Benchmark for Nd2Zn5Sn (Cmcm)

Volume: measured: 20.81 Å³/atom (200 K, diffraction) | calculated: r2SCAN 20.57 Å³/atom